Calculated properties

Nd2CoC (space group Immm), (015) surface by r²SCAN → work function 2.9 eV
Sr7NiRh8Te8O48 (space group P1) by HSE → calculated VBM–CBM gap 1.7 eV
chalcopyrite AgGaS2 (space group I-42d) by r2SCAN+rVV10 → net spin moment 0.0 μB/atom
CaYMg6 (space group Amm2), (011) surface by r²SCAN (remark: on the second side of (011), nearest to Mg) → E_FS(H2 dissociation, adjacent fragments, r²SCAN) -1.36 eV
Cu8Au (space group I4/mmm), (301) surface by r²SCAN → work function 4.9 eV
K2PtCl6-type Rb2HfCl6 by r2SCAN+rVV10 → atomic volume 28 Å^3/atom
ZnBeO2 (space group Pna21) by r2SCAN+rVV10 → shear elastic modulus 88 GPa, elastic modulus 227 GPa
GaN, Ga-site Ni by the study of a defect (r2SCAN, against HSE06's band edges) → mid-gap defect formation energy in the most favourable chemical-potential limit 3.26 eV
Ni15Zn4Ge (space group P4/mmm), (101) surface by r²SCAN → surface formation energy 2.3 J m⁻²
Hg2Ta2O7 (space group Fd-3m) by HSE → calculated VBM–CBM gap 2.1 eV [measured: band gap 1.8 eV]
Y16TaMo15O48 (space group P-1), (10-1) surface by r2SCAN+U → surface formation energy 1.4 J m⁻²
Ru2Zn2B (space group Cmcm) by r²SCAN → atomic volume 12 Å^3/atom
LiC5O4NH8 (space group P1) by r2SCAN+D4 → atomic volume 8 Å^3/atom [measured: volume 8.31 Å³/atom (143 K, diffraction)]
Ge2Te3 (space group C2/m) by r2SCAN+D4 → net spin moment 0.0 μB/atom
GdTiSbO6 (space group Pna21) by HSE (remark: the magnetic order is undecided) → net spin moment 0.0 μB/atom
Y8Sc24ON32 (space group P1), no spin by r²SCAN → atomic volume 12 Å^3/atom
Li3Bi3Si2O10 (space group Pc) by r²SCAN → shear elastic modulus 35 GPa, elastic modulus 83 GPa
Co8Ni3 (space group C2/m), (401) surface by r²SCAN → surface formation energy 2.5 J m⁻²
La2SnTe (space group C2/c) by r2SCAN+rVV10 → shear elastic modulus 29 GPa, elastic modulus 73 GPa
SrIn2O4 (space group Pnma), In-site Au by r2SCAN, against HSE06's band edges → donor level below the CBM 1.52 eV, acceptor ionisation energy (E_A − E_V) 2.92 eV, deepest defect energy level (above the VBM or below the CBM, whichever is closer) 1.62 eV
GaTiTaO6 (space group P42nm) by DD-r2SCANH with spin-orbit coupling → excess of the smallest direct bandgap over the fundamental bandgap at the DD-r2SCANH level 0.00 eV
AgZnInTe3 (space group C2221), (310) surface by r2SCAN+rVV10 → surface formation energy 0.4 J m⁻²
2H-NaTaS2, (0001) surface by r²SCAN (remark: may be polar) → surface formation energy 1.1 J m⁻²
Cu2CdSnS4 (space group Pmn21) by r²SCAN → crystallographic density D_x 4.76 g/cm3, energy relative to the most stable decomposition products 9 meV/atom, cohesive energy of the solid 3.52 eV per atom [measured: Cu2CdSnS4 (stannite, I-42m): density 4.778 g/cm³ (300 K, X-ray)]